DFT results

Task: estimate the HSE06@PBE result for ordered Si₀.₅Ge₀.₅ (Pmma).
Answer: calculated smallest direct gap 1.177 eV

Q: What does GGA-PBE give for the (0001) surface of CaMg2Bi2 (P-3m1) (22.8 Å film)?
A: The calculated smallest direct gap is 0.460 eV.

Q: What does HSE06@PBE give for 2H-GaP?
A: The calculated smallest direct gap is 2.240 eV.
In the lab, GaP (P63mc) shows a band gap of 2.19 eV (nanostructure, film, 10 K, photoluminescence excitation).

Q: What does GGA-PBEsol give for the (100) surface of ZrO2 (P42/nmc) (9.1 Å film)?
A: The calculated smallest direct gap is 3.069 eV.
In the lab, ZrO2 (tetragonal, P42/nmc) shows a smallest direct gap of 5.87 eV (film, nanostructure, 5 nm layers in Al2O3 nanolaminate, Al2O3 absorption subtracted, optical transmission and reflection).

Task: estimate the HSE06@PBE result for a (110)-cut slab of InSb (≈12 Å thick, Sb → P substitution at the outermost Sb sites).
Answer: calculated smallest direct gap 0.552 eV

Task: estimate the r²SCAN result for ordered Sc₀.₈Al₀.₂N (Immm).
Answer: calculated smallest direct gap 1.183 eV

Task: estimate the HSEsol result for Al₂CTe (R3m).
Answer: calculated smallest direct gap 1.072 eV

Q: What does DFT-LDA give for ordered ZnS₀.₅Te₀.₅ (R3m)?
A: The calculated smallest direct gap is 0.385 eV.

Q: What does r²SCAN+D4 give for the (112̄0) surface plane of delafossite CuGaO₂ (7.4-Å-thick slab)?
A: The calculated smallest direct gap is 0.928 eV.
When bulk CuGaO2 (Pna21) is measured, the band gap is 1.47 eV (powder, diffuse reflectance absorption edge).

Task: estimate the HSE06@PBE result for the (100) surface of SiGeO4 (P21) (4.3 Å film).
Answer: calculated smallest direct gap 6.490 eV

Q: What does rSCAN give for a 2D sheet of Br₂CuLi (P4̄m2) (1 monolayer)?
A: The calculated smallest direct gap is 2.839 eV.

Q: What does HSE06@PBE give for the (112̄0) surface plane of ordered Mg₀.₅Zn₀.₅Se (P3m1) (6.2-Å-thick slab)?
A: The calculated smallest direct gap is 3.268 eV.

Q: What does DFT-LDA give for the (110) surface plane of chalcopyrite CuGaSe₂ (I4̄2d) (4.0-Å-thick slab)?
A: The calculated smallest direct gap is 1.880 eV.
Experiment gives bulk CuGaSe2 (chalcopyrite, I-42d) a band gap of 1.68 eV.

Task: estimate the DFT-LDA result for the (100) surface plane of ClIn (Cmcm) (4.3-Å-thick slab).
Answer: calculated smallest direct gap 2.554 eV

Task: estimate the HSE06@PBE result for the (112̄0) surface plane of PbSeSnTe (R3m) (8.8-Å-thick slab).
Answer: calculated smallest direct gap 1.200 eV

Q: What does PBE0 give for the (11-20) surface of rhombohedral BiAlO3 (R3c) (10.7 Å film)?
A: The calculated smallest direct gap is 4.090 eV.